Computed values

Compound; Symmetry; Case; Functional; Remark; Result; experimental value
TlScF6; R-3; -; DFT-HSE06; -; theoretical smallest direct gap 6.489 eV; -
HgTl2Cl2; I4/mmm; -; DFT (LDA); doubtful: it includes the strain energy of another functional's geometry; formation energy -0.63 eV per atom; -
PtPdS4; P21/c; on the lattice of PtPdSe4; r²SCAN+rVV10; -; theoretical band gap 0.00 eV; -
ScPt2Cd; I-4m2; on the lattice of ScPt2In; DFT-PBEsol; -; "density of states within about 0.2 eV of the Fermi level 0.381 states/eV per atom; mean Fermi velocity 5.477 10⁵ m/s; Drude plasma energy (mean over directions) 4.548 eV; Drude plasma energy (in the basal plane) 4.618 eV; Drude plasma energy (along c) 4.406 eV; resistivity times mean free path, ρλ (mean over directions) 14.98 10⁻¹⁶ Ω m²"; -
PtPdSe4; P-1; -; rev-vdW-DF2; -; volume 20.7 Å³ per atom; -
BeZn3Se4; P3m1; -; DFT-PBEsol; -; "lowest optical phonon at the zone centre (negative if imaginary) 44.88 cm⁻¹; mean lattice thermal conductivity at 300 K 14.66 W/(m K); lattice thermal conductivity across the c axis at 300 K 15.89 W/(m K); lattice thermal conductivity along the c axis at 300 K 12.21 W/(m K); mean lattice thermal conductivity at 300 K with a single isotope of each element 15.40 W/(m K)"; -
Y3AlN; Pm-3m; -1.6% biaxial strain in the (111) plane; DFT-PBEsol; -; resistivity at 300 K 22.3 μΩ cm; -
SrScCuTe3; Cmcm; -; PET-OMAD-S (machine-learned potential); -; volume 26.7 Å³ per atom; -
Cr2InB2; Cmmm; +3% uniaxial strain along [010]; DFT-HSE06; -; "density of states within about 0.2 eV of the Fermi level 0.501 states/eV per atom; energy relative to the unstrained cell 6.046 meV/atom; uniaxial stress, positive in tension 5.913 GPa"; -
Cs2Na2HfTe4; C222; -; r²SCAN+D3(BJ); -; "mean electronic relative permittivity 3.956; long-wavelength refractive index (mean over directions) 1.989"; -
Cs2SnCl2I2; I4/mmm; +1.6% biaxial strain in the (100) plane, other dimensions held; DFT-HSE06; -; "theoretical smallest direct gap 2.214 eV; energy relative to the unstrained cell 2.097 meV/atom; mean in-plane stress, positive in tension 0.450 GPa"; unstrained Cs2SnCl2I2 (I4/mmm): optical gap = 2.62 eV (powder, diffuse reflectance)
Sr2PdCuAs2; P-6m2; -; DFT-HSE06; without LO-TO splitting; highest zone-center phonon frequency 224 cm⁻¹; -
Hg2GeTe4; I-42m; -; DFT-PBEsol; -; elastic Debye temperature 134.4 K; -
NbW2Ir3; P4/mmm; -; PET-OMat-S (machine-learned potential); -; volume 15.5 Å³ per atom; -
PtNiAl2; Fm-3m; -; r²SCAN+rVV10; -; volume 13.1 Å³ per atom; -
TaMoVCrC2; P4mm; -; HSEsol; -; "density of states within about 0.2 eV of the Fermi level 0.404 states/eV per atom; shear modulus (Hill average) 194.1 GPa; Young's modulus (Hill average) 481.8 GPa; elastic constant C11 560.4 GPa; elastic constant C12 241.1 GPa; elastic constant C13 153.2 GPa"; -
Si5C3Ge2; I-4m2; -0.8% biaxial strain in the (001) plane; DFT-PBEsol; -; "density of states within about 0.2 eV of the Fermi level 0.185 states/eV per atom; mean in-plane stress, positive in tension -1.536 GPa"; -
Ba2CoAgC; P4/mmm; -; DFT-HSE06; -; lowest optical phonon at the zone centre (negative if imaginary) 33.69 cm⁻¹; -
Pt3TeSOSe3; Cm; -; r²SCAN+rVV10; -; formation energy -0.40 eV per atom; -
NaNCO; R3m; at 2.5 GPa; r²SCAN+rVV10; -; theoretical smallest direct gap 5.212 eV; -
Al2Se2Te; Immm; -; DFT (LDA); -; bulk modulus 53 GPa; -
ordered Ba0.5Ca0.5As; P-6m2; -; DFT-HSE06; -; theoretical band gap 0.54 eV; -
CaLaNiCu; Amm2; -; DFT-PBEsol; -; bulk modulus 51 GPa; -
Mg2Si; Fm-3m; at 6 GPa; PET-MAD-S 1.6 (machine-learned potential); -; volume 19.4 Å³ per atom; Mg2Si (Fm-3m) at ambient pressure: volume = 21.22 Å³/atom (diffraction)
RbAgGaF5; Pmmm; -; PET-MAD-S 1.6 (machine-learned potential); without LO-TO splitting; highest zone-center phonon frequency 571 cm⁻¹; -
Y2Au2Te; P-6m2; -; WC; -; density of states within about 0.2 eV of the Fermi level 0.972 states/eV per atom; -
Ga2B4N3P3; C222; -; PET-OMAD-S (machine-learned potential); -; "shear modulus (Hill average) 99.83 GPa; Young's modulus (Hill average) 253.5 GPa; Poisson's ratio (Hill average) 0.269; Vickers hardness (empirical estimate) 15.07 GPa; longitudinal speed of sound in a polycrystal 8.642 km/s; transverse speed of sound in a polycrystal 4.855 km/s"; -
BS; R3m; -; DD-r²SCANH; -; theoretical band gap 3.28 eV; BS (rhombohedral (r-BS), R-3m): optical gap = 3.1 eV (powder, absorption onset at 400 nm, p-type, UV-vis absorption)
HfVS2Se2; P2/m; -; PBEsol+DMFT; -; "largest lasting moment of a d shell in the paramagnet 1.042 μB; largest instantaneous moment of a d shell 1.964 μB; mass enhancement of the quasiparticles 1.866"; -
Ti6Ga2C; P4/mmm; -1% uniaxial strain along [001]; PET-MAD-S 1.6 (machine-learned potential); -; volume 15.0 Å³ per atom; -
ScHBr2; P63/mmc; -; r²SCAN+D3(BJ); -; formation energy -1.68 eV per atom; -
Ga2Al4N3As3; Cm; +0.8% uniaxial strain along [100]; HISS; -; volume 15.9 Å³ per atom; -